{"formula": "InAl₃As₃Sb", "sg": "Amm2", "xc": "r2SCAN meta-GGA", "electron effective mass [mₑ]": 0.10}
{"formula": "Ta4Os2NiPdSn4", "sg": "I-4", "case": "-1.5% biaxial strain in the (001) plane", "xc": "HSE06 hybrid DFT", "electron effective mass [mₑ]": 0.54}
{"formula": "Ba2BiH", "sg": "P4/nmm", "xc": "DFT (PBEsol)", "electron effective mass [mₑ]": 0.16}
{"formula": "RbZnSeH", "sg": "R3̄m", "xc": "DFT-LDA", "electron effective mass [mₑ]": 0.18}
{"formula": "C₆H₈Al₂O₄", "sg": "P1̄", "case": "+2% [001] uniaxial strain, lateral dimensions fixed", "xc": "rMS-RPBEl", "electron effective mass [mₑ]": 0.86}
{"formula": "CaPtO3", "sg": "P63mc", "xc": "DFT (PBEsol)", "electron effective mass [mₑ]": 3.39}
{"formula": "3R-molybdenum diselenide", "case": "ε_[0001] = -1%, uniaxial", "experiment": "MoSe2 (1H monolayer, P63/mmc): electron mass = 0.8 m_e (monolayer, temperature dependence of Shubnikov-de Haas oscillation amplitude)", "xc": "r²SCAN+D3(BJ)", "electron effective mass [mₑ]": 0.61}
{"formula": "PbHg₂ZnTe₄", "sg": "R3m", "xc": "LAK", "electron effective mass [mₑ]": 0.11}
{"formula": "BaSrLaRuO₆", "sg": "F4̄3m", "xc": "OFR2", "remark": "not the ground state", "electron effective mass [mₑ]": 0.73}
{"formula": "SiSn", "sg": "P3m1", "case": "-0.75% (0001) biaxial strain", "xc": "DFT (PBEsol)", "remark": "doubtful", "electron effective mass [mₑ]": 0.26}
{"formula": "SbAs3Se6", "sg": "P21/m", "xc": "GLLB-SC", "electron effective mass [mₑ]": 0.26}
{"formula": "LiAcFeH₆", "sg": "P3m1", "xc": "HSE06 hybrid DFT", "electron effective mass [mₑ]": 0.99}